DFT results

Task: estimate the GGA-PBEsol result for TaW3C2 (P63/mmc) (-2.25% biaxial strain in the (10-10) plane, other dimensions held).
Answer: N(E) within ~0.4 eV of E_F 0.659 states/eV per atom, total energy per atom referenced to zero strain 29.85 meV atom⁻¹ and average in-plane normal stress (+ tensile, − compressive) -16.59 GPa

Task: estimate the GGA-PBE result for WTaSi4 (Pmma).
Answer: N(E) within ~0.4 eV of E_F 0.505 states/eV per atom

Q: What does GGA-PBE give for MgV2O4 (Imma) (+1.5% shear strain between [100] and [001])?
A: The N(E) within ~0.4 eV of E_F is 0.425 states/eV per atom, the spin polarization ratio near the Fermi energy is 92.40 %, the highest spin moment of any atom is 2.028 Bohr magnetons, the total energy per atom referenced to zero strain is 0.617 meV atom⁻¹ and the τ_shear is 1.237 GPa.
Measurements on unstrained MgV2O4 (tetragonally distorted spinel, I-4m2) find an ordered moment of 0.47 μB (for V, neutron diffraction).

Q: What does WC give for Ni9Al3C (P4/mmm) (remark: doubtful: the average over energy may be far from the value at the Fermi level itself, and can even change the other way)?
A: The N(E) within ~0.4 eV of E_F is 0.638 states/eV per atom.

Task: estimate the GGA-PBE result for MoCo (R-3m) (-0.75% biaxial strain in the (0001) plane).
Answer: N(E) within ~0.4 eV of E_F 1.113 states/eV per atom, highest spin moment of any atom 0.967 Bohr magnetons, total energy per atom referenced to zero strain 2.351 meV atom⁻¹ and average in-plane normal stress (+ tensile, − compressive) -3.989 GPa

Task: estimate the GGA-PBE result for GaB12C2 (R-3m).
Answer: N(E) within ~0.4 eV of E_F 0.126 states/eV per atom

Task: estimate the revPBE result for Mn2FeTe3 (R-3c) (at 8 GPa).
Answer: N(E) within ~0.4 eV of E_F 0.971 states/eV per atom, spin polarization ratio near the Fermi energy -21.70 % and highest spin moment of any atom 1.504 Bohr magnetons

Q: What does GGA-PBEsol give for Co3NiSi8 (Pm-3m)?
A: The N(E) within ~0.4 eV of E_F is 0.303 states/eV per atom.